When neutral antisite vanadium on the Si sublattice in cubic V6AuSi (Pm-3) (32-site supercell) is calculated with r²SCAN, the average outward relaxation of the first-neighbor shell around the defect is 0.017 angstrom and the maximum atomic displacement in the host lattice is 0.020 angstrom. We ran r²SCAN on the neutral Ti vacancy (V_Ti) in tetragonal TiMo5Pt2 (P-4m2) (32-atom supercell, elemental reference states) and found that its formation enthalpy is 3.4 eV. We ran GGA-PBEsol on the neutral Ge vacancy (V_Ge) (site 1 of 3) in orthorhombic Ti3Nb3Ge4 (Amm2) (40-atom supercell, elemental reference states) and found that its formation enthalpy is 3.2 eV. When a (100)-oriented tetragonal FeIrPt6 surface (I4/mmm) (d_slab = 5.8 Å) is calculated with PET-OMat-S (machine-learned potential), the surface energy is 2.1 J/m². When ScSbSe3 (P21/m) is calculated with HISS, the theoretical E_g is 1.4 eV. We ran MACE-MPA-0 (machine-learned potential) on a neutral Hf-on-W antisite (site 1 of 6) in HfTiW14 (Cmmm) (32-atom cell, from the pure elements) and found that its formation enthalpy is 0.5 eV. We ran HSE06 on a (010) slab of MoPt5 (roughly 12 Å in thickness, outermost Pt sites occupied by Ir) and found that its theoretical E_g is 0.0 eV. When Cu3In (C2/m) is calculated with r²SCAN, the D(E) averaged from about 0.4 eV below to about 0.4 eV above E_F is 0.272 states/eV per atom. We ran HSE06 on Na3Sr3P2Sb (P-62m) and found that its V/N is 27 Å^3/atom. When TlMnSbI6 (P312) is calculated with SevenNet-0 (machine-learned potential) (remark: without LO-TO splitting), the highest phonon wavenumber at q = 0 (without LO–TO splitting) is 130 cm-1. When a (100)-oriented monoclinic Y2RhSn surface (P21/m) (d_slab = 5.8 Å) is calculated with HSE06, the theoretical E_g is 0.0 eV. When a (10-11)-oriented hexagonal strontium monoxide surface (P63/mmc) (d_slab = 9.0 Å) is calculated with HSE06, the theoretical minimum direct band gap is 3.039 eV. Experimentally, SrO (Fm-3m) has a smallest direct gap of 5.79 eV (at X, at an unstated temperature, by optical measurements, on a single crystal). When orthorhombic Ba2MgZn3Ga4 (C222) is calculated with optPBE-vdW, the D(E) averaged from about 0.4 eV below to about 0.4 eV above E_F is 0.532 states/eV per atom. When monoclinic Cd2Zn4STe5 (Cm) is calculated with revPBE0, the theoretical E_g is 2.4 eV. When monoclinic Hf10MoGe5 (C2/m) (dopants close together) is calculated with r²SCAN (remark: doubtful), the binding energy E_b of the defect pair (negative for attraction) is -0.559 eV. When a (11-20)-oriented rhombohedral PdPt2Sb2 surface (R-3m) (d_slab = 8.0 Å) is calculated with GGA-PBEsol, the surface energy is 1.3 J/m². When tetragonal Sc8Fe3RuPd4 (I4/mmm) is calculated with WC (remark: doubtful: it includes the strain energy of another functional's geometry), the alloy formation enthalpy from the P4/mmm parent compounds Sc2RuPd and Sc2FePd is 2.741 meV per atom. When ZrPt8 (I4/mmm) is calculated with GGA-PBEsol, the D(E) averaged from about 0.2 eV below to about 0.2 eV above E_F is 0.909 states/eV per atom. We ran SevenNet-0 (machine-learned potential) on Co at the Fe position (Co_Fe) in tetragonal FePt6Cu (P4/mmm) (1 of 4 replaced) and found that its energy of substitution is 0.7 eV. When a nanosheet of rhombohedral SiSbTe3 (R-3) (1L) is calculated with optPBE-vdW, the cleavage energy E_cl is 0.3 J/m². We ran HISS on the (101) surface of Mg5Pt3 (I4/mcm) (7.0 Å film) and found that its work function Φ is 3.6 eV. When the neutral Zn vacancy (V_Zn) (site 3 of 3) in rhombohedral zinc monoxide (R3m) (24-site supercell) is calculated with DSH, the theoretical HOMO-LUMO energy gap ΔE_HL is 1.407 eV, the net μ_spin per cell is 2 Bohr magnetons and the maximum spin magnetic moment on a single atom is 0.642 Bohr magnetons. When a (11-20)-oriented rhombohedral KAgF6 surface (R-3m) (d_slab = 11.5 Å) is calculated with HSEsol, the theoretical E_g is 3.4 eV. When the neutral Ge self-interstitial (Ge_i) in hexagonal BaAuGe (P63/mmc) (24-atom supercell, elemental reference states) is calculated with r²SCAN (remark: doubtful), the formation enthalpy is 0.3 eV. When a (0001)-oriented trigonal Fe2Ga3 surface (P-3m1) (d_slab = 19.5 Å) is calculated with HSE06, the theoretical E_g is 0.0 eV. We ran GGA-PBEsol on a (10-10)-oriented trigonal MgCd2Se3 surface (P-3m1) (d_slab = 6.8 Å) and found that its theoretical E_g is 0.9 eV. We ran HSE06 on In at the Si position (In_Si) in tetragonal ditantalum silicide (I4/mcm) (x_In = 12.5%) and found that its D(E) averaged from about 0.4 eV below to about 0.4 eV above E_F is 0.441 states/eV per atom. We ran HSE06 on Br at the Te position (Br_Te) in rock-salt gallium monotelluride (1 of 27 replaced) (remark: doubtful) and found that its D(E) averaged from about 0.4 eV below to about 0.4 eV above E_F is 0.414 states/eV per atom. We ran r²SCAN on a (101)-oriented tetragonal La3Cu2 surface (I4/mmm) (d_slab = 10.7 Å) and found that its avg. NN distance r_NN is 3.023 angstrom, its separation of the film's two opposite outermost atomic planes is 9.240 angstrom and its min. internuclear distance is 2.890 angstrom. When a sheet of InAt3 (C2/m) (2 layers) is calculated with LDA, the ionisation energy is 6.0 eV. We ran MACE-MPA-0 (machine-learned potential) on a neutral Zn vacancy (next to 3 S and 1 Se) in Cd2Zn3S2Se3 (Cm) (30-atom cell, from the pure elements) and found that its formation enthalpy is 2.8 eV. When a (100)-oriented matlockite-type BaFI surface (d_slab = 4.6 Å) is calculated with HSE06, the conduction band minimum below the vacuum level is 2.0 eV.